DFT results

| Crystal | Space group | System | experiment | Method | Calculated widest gap near the Fermi level [eV] | Calculated gap between filled and empty levels [eV] |
|---|---|---|---|---|---|---|
| WSeS | C2/m, No. 12 | Br_{S} (site 1 of 2), on 1 of 8 sublattice sites | WSeS (P3m1): optical gap 1.89 eV (film, 1 layer, 4 K, reflectance contrast and photoluminescence) | DFT (LDA) | 0.573 | 0.000 |
| Janus SnSSe | P3m1, No. 156 | Br_{Se}, doped at 1 in 9, biaxially strained by +0.75% in the (0001) plane | SnSSe (alloy, P-3m1): band gap 1.59 eV (nanostructure, diffuse reflectance) | PBE+D3(BJ) | 0.787 | 0.000 |